CdAlInS2Te2 (space group C2) | DFT-PBEsol | average volume per atom: 28.5 A^3/atom
trigonal Fe2Sn (space group P-3m1) | DFT-r2SCAN | average volume per atom: 15.0 A^3/atom; vs experimental value: Fe2Sn (P63/mmc): volume 13.45 Å³/atom (diffraction)